Task: estimate the DFT (PBEsol) result for FeCoB2 in Amm2 (+1% biaxial strain parallel to (100)) (remark: doubtful: a reported test of magnetic order or of stability may not show what is said of it).
Answer: magnetic moment per atom 0.20 μB/atom

Task: estimate the DFT (r2SCAN) result for ordered AlTa0.5Nb0.5O4 in Cm (-3% biaxial strain parallel to (100)) (remark: doubtful).
Answer: electron band mass 4.50 m0

Task: estimate the DFT (LDA) result for AlCoNiCu in Pmmm.
Answer: near-EF spin polarization -44.40 %

Task: estimate the SCAN+rVV10 result for YNi4Cd in F-43m (+0.5% biaxial strain parallel to (001)).
Answer: density of states N(E) averaged over approximately EF ± 0.2 eV 0.652 states/eV per atom

Q: What does DFT (r2SCAN) give for ZrFeNi6 in P4/mmm?
A: The mass density is 8.741 g cm⁻³, the ⟨dNN⟩ is 2.498 angstrom, the a is 5.137 angstrom, the length of lattice vector c is 3.594 angstrom and the average distance from the Fe site to its 12 nearest neighbors is 2.520 angstrom.

Q: What does r2SCAN+D3(BJ) give for C10H2Cl2O2S2 in P2_1/c (8 GPa)?
A: The a is 3.349 angstrom, the length of lattice vector b is 18.56 angstrom, the length of lattice vector c is 12.62 angstrom, the mass density is 2.466 g cm⁻³, the ⟨dNN⟩ is 1.345 angstrom and the shortest H–X distance (X in the first shell) is 1.070 angstrom.
When C10H2Cl2O2S2 (P21/c) is measured, a = 3.851, b = 19.822, c = 13.742 Å (single crystal, 100 K, single-crystal X-ray diffraction, on the paper's own axes).

Task: estimate the MACE-MPA-0 (machine-learned potential) result for LiCd2GaSe4 in I-4.
Answer: lowest zone-center optical phonon frequency (negative if imaginary) 48.76 1/cm

Q: What does MN12-L give for rocksaline MgWN2 (-1% biaxial strain parallel to (0001))?
A: The hole conductivity effective mass (directional harmonic mean) is 0.375 m0.

Q: What does optB88-vdW give for Pb2AlNbO6 in Fm-3m (-1.2% uniaxial deformation along [110]) (remark: doubtful)?
A: The electron band mass is 0.58 m0.

Task: estimate the hybrid DFT (HSE06) result for ordered Zn0.25Cd0.75S0.25Te0.75 in P3m1.
Answer: theoretical smallest direct gap 0.889 eV

Task: estimate the DFT (PBEsol) result for Al5GaP5As in P1.
Answer: electron band mass 0.31 m0

Q: What does DFT (PBEsol) give for CoAu5 in Cmmm (remark: not the ground state)?
A: The cell volume per atom is 16.1 Å3/atom.

Q: What does DFT (r2SCAN) give for Pt2Cu3 in I4/mmm?
A: The second-order elastic constant C33 is 202.0 GPa, the second-order elastic constant C44 is 110.6 GPa, the VRH Poisson's ratio is 0.362, the longitudinal sound velocity vl (polycrystalline) is 4.374 km s⁻¹, the speed of sound (shear waves, polycrystal) is 2.031 km s⁻¹ and the θD from elastic constants is 289.4 K.

Q: What does DFT (PBEsol) give for C12H12Cl4N2Pt in P-1 (remark: doubtful: it includes the strain energy of another functional's geometry)?
A: The E_form is -0.19 eV per atom.

Q: What does r2SCAN+D3(BJ) give for SNF in P-421c (at 1 GPa) (remark: doubtful: two programs disagree under rev-vdW-DF2)?
A: The length of lattice vector c is 4.043 angstrom and the volumetric change is -4.622 %.
In the lab, SNF (P-421c) at ambient pressure shows a = 9.193, c = 4.299 Å (single crystal, X-ray diffraction).

Q: What does hybrid DFT (HSE06) give for Ba2NiP2 in I4/mmm?
A: The magnetic moment per atom is 0.40 μB/atom.

Task: estimate the hybrid DFT (HSE06) result for CrPt2Zn in P4/mmm.
Answer: cell volume per atom 14.5 Å3/atom

Task: estimate the MACE-MPA-0 (machine-learned potential) result for V3Cr3Ge2 in R32.
Answer: lowest zone-center optical phonon frequency (negative if imaginary) 135.4 1/cm

Task: estimate the DFT (r2SCAN) result for PbSi5 in Fmm2 (-3% [100] uniaxial strain, lateral dimensions fixed).
Answer: density of states N(E) averaged over approximately EF ± 0.4 eV 0.123 states/eV per atom, E(ε) − E(0) 10.46 meV per atom and uniaxial stress (+ tensile, − compressive) -4.661 GPa

Task: estimate the DFT (r2SCAN) result for Sc5Ag4Cd in P4/mmm.
Answer: shear modulus (VRH average) 36.25 GPa, isotropic Young's modulus in the Voigt–Reuss–Hill (VRH) scheme 95.15 GPa, second-order elastic constant C11 118.1 GPa, second-order elastic constant C12 67.86 GPa, second-order elastic constant C13 71.07 GPa and second-order elastic constant C33 105.4 GPa

Q: What does vdW-DF-cx give for MgHf3N4 in Pm-3m?
A: The K0 is 252 GPa.

Q: What does DFT (r2SCAN) give for LuVPO in Pmma (+2% biaxial strain in (100), no Poisson relaxation)?
A: The magnetic moment per atom is 0.00 μB/atom.

Task: estimate the DFT (PBEsol) result for ordered In0.2Al0.8Sb0.8As0.2 in I-4.
Answer: hole conductivity effective mass (directional harmonic mean) 0.168 m0, shear modulus (VRH average) 28.62 GPa, isotropic Young's modulus in the Voigt–Reuss–Hill (VRH) scheme 73.08 GPa, second-order elastic constant C11 86.81 GPa and second-order elastic constant C12 35.26 GPa

Q: What does DFT (PBEsol) give for Fe12GaGe3 in Imm2 (spin-paired calculation)?
A: The cell volume per atom is 10.8 Å3/atom.

Q: What does PBEsol+DMFT give for VOCl2 in C2/m (cell parameters taken from NbOCl2)?
A: The max. long-lived d moment (PM state) is 1.046 μB, the max. instantaneous d moment is 1.669 μB and the quasi-particle mass in units of the bare band mass is 4.321.

Q: What does hybrid DFT (HSE06) give for Ca3Ga2O6 in I4/mmm?
A: The E_form is -2.53 eV per atom.

Q: What does PBEsol+DMFT give for Au2CoSn in P4/mmm?
A: The max. long-lived d moment (PM state) is 1.572 μB and the max. instantaneous d moment is 1.806 μB.

Task: estimate the hybrid DFT (HSE06) result for Zr4AsSe5 in C2/m.
Answer: density of states N(E) averaged over approximately EF ± 0.2 eV 0.306 states/eV per atom

Task: estimate the PET-MAD-S 1.6+D3(BJ) (machine-learned potential) result for PN2F5 in P1.
Answer: E_form -2.11 eV per atom

Q: What does DFT (r2SCAN) give for CsO3I in R3m?
A: The cell volume per atom is 20.5 Å3/atom.
In the lab, CsO3I (R3m) shows a volume of 20.37 Å³/atom (296 K, diffraction).

Task: estimate the MACE-MPA-0 (machine-learned potential) result for V7Si in I4/mmm.
Answer: cell volume per atom 13.1 Å3/atom

Task: estimate the hybrid DFT (HSE06) result for Zr2HfSn2Se10 in P3m1.
Answer: theoretical bandgap energy 1.04 eV